crystal & symmetry & theory & remark & maximum zone-center phonon frequency (no LO-TO splitting) [cm⁻¹] & observed \\
\hline
AlC₃Ta₄ MAX phase & - & r2SCAN, harmonic & without LO-TO splitting & 714 & highest zone-centre phonon 685 cm⁻¹ (α, highest Raman-active mode, E1g, Raman spectroscopy) \\
NdO₄V & I4₁/amd, tetragonal & PBE0 & without LO-TO splitting & 924 & highest zone-centre phonon 871 cm⁻¹ (Raman) \\
BiITe & P3m1, trigonal & PBE0 & without LO-TO splitting & 154 & highest zone-centre phonon 150 cm⁻¹ (trigonal layered ambient-pressure phase, single crystal, polarised Raman spectroscopy) \\
T′-Nd2CuO4 & I4/mmm & HSEsol & without LO-TO splitting & 531 & highest zone-centre phonon 510 cm⁻¹ (single crystal, 300 K, infrared reflectance) \\
Cr₂O₄Zn & Fd-3m, cubic & PET-OMat, harmonic, on a structure that the potential relaxed and DFT didn't & without LO-TO splitting & 647 & highest zone-centre phonon 692 cm⁻¹ (cubic spinel, single crystal, Raman scattering) \\
YAG (Y3Al5O12) & Ia-3d & SCAN & without LO-TO splitting & 875 & highest zone-centre phonon 857 cm⁻¹ (garnet, powder, 300 K, Raman spectroscopy) \\
scheelite-type BaO₄W & - & BLYP & without LO-TO splitting & 887 & highest zone-centre phonon 926 cm⁻¹ (scheelite, single crystal, 300 K, Raman scattering) \\
YbTe & Fm-3m & LDA & without LO-TO splitting & 133 & zone-centre TO phonon 98 cm⁻¹ (IR) \\
B1 CaSe & - & BEEF-vdW & without LO-TO splitting & 160 & highest zone-centre phonon 168 cm⁻¹ (single crystal, infrared reflection) \\
Mn₂O₄Zn & I4₁/amd, tetragonal & HSE06+D3 & without LO-TO splitting & 707 & highest zone-centre phonon 679 cm⁻¹ (tetragonal spinel, ceramic, 300 K, micro-Raman scattering) \\
beta-K₂O₄S & - & revPBE+D3 & without LO-TO splitting & 1118 & highest zone-centre phonon 1146 cm⁻¹ (powder, Raman) \\
GeLi₂O₃ & Cmc2₁, orthorhombic & PBEsol & without LO-TO splitting & 785 & - \\
S₃Zr & P2₁/m, monoclinic & PET-OMat, harmonic, on a structure that the potential relaxed and DFT didn't & without LO-TO splitting & 519 & highest zone-centre phonon 529 cm⁻¹ (298 K, Ag mode, Raman) \\
B1 BrLi & - & HSEsol & without LO-TO splitting & 172 & BrLi (Fm-3m): highest zone-centre phonon 170 cm⁻¹ (film, far-infrared transmission) \\
K3SbS4 & Cmc21 & r2SCAN & without LO-TO splitting & 378 & highest zone-centre phonon 390 cm⁻¹ (powder, Raman) \\
Al₂O₄Zn spinel & - & MS2 & without LO-TO splitting & 778 & highest zone-centre phonon 758 cm⁻¹ (single crystal, Raman) \\
cubic diamond (C) & - & BEEF-vdW & without LO-TO splitting & 1299 & highest zone-centre phonon 1332 cm⁻¹ (diamond, single crystal, Raman) \\
cubic BaF₂ & Fm-3m, cubic & HSEsol & without LO-TO splitting & 246 & highest zone-centre phonon 240.9 cm⁻¹ (fluorite, single crystal, 300 K, Raman spectroscopy) \\
zinc blende BP & - & vdW-DF3-opt2 & without LO-TO splitting & 803 & highest zone-centre phonon 794 cm⁻¹ (zinc blende, 300 K, Raman scattering) \\
ilmenite MgO₃Ti & - & HSE06 & without LO-TO splitting & 727 & highest zone-centre phonon 714 cm⁻¹ (powder, 293 K, Raman spectroscopy) \\
orthorhombic Cs₂O₄S & - & revTPSS & without LO-TO splitting & 1103 & - \\
zinc blende BrCu & - & B3LYP & without LO-TO splitting & 107 & highest zone-centre phonon 138 cm⁻¹ (single crystal, 80 K, Raman) \\
FeMo₂O₈Rb & P-3m1, trigonal & PET-OMat, harmonic, on a structure that the potential relaxed and DFT didn't & without LO-TO splitting & 905 & - \\
chalcopyrite CuGaS₂ & I-42d, tetragonal & B3LYP & without LO-TO splitting & 344 & highest zone-centre phonon 372 cm⁻¹ (chalcopyrite, Raman spectroscopy) \\
tetragonal BiOCl & P4/nmm & vdW-DF-cx & without LO-TO splitting & 469 & - \\
vacancy-ordered double perovskite Cs₂I₆Sn & - & LAK & without LO-TO splitting & 153 & - \\
chalcopyrite P₂SnZn & I-42d, tetragonal & PBE0 & without LO-TO splitting & 364 & - \\
orthorhombic MnO₃Tb & - & r2SCAN0 & without LO-TO splitting & 700 & highest zone-centre phonon 644.4 cm⁻¹ (orthorhombic perovskite, single crystal, 300 K, far-infrared reflectivity) \\
InTe & Fm-3m, cubic & vdW-DF3-opt2 & without LO-TO splitting & 86 & - \\
cubic SnTe & - & HSEsol & negative for an imaginary frequency, so the structure is unstable in this method; without LO-TO splitting & -42 & zone-centre TO phonon 3.2 meV (rock salt, 4 K) \\
monoclinic NiO₄W & - & PBE0 & without LO-TO splitting & 917 & highest zone-centre phonon 892 cm⁻¹ (monoclinic wolframite, single crystal, 300 K, polarized Raman scattering) \\
CrO₆Sc₃ & R-3, rhombohedral & optB86b-vdW & without LO-TO splitting & 676 & - \\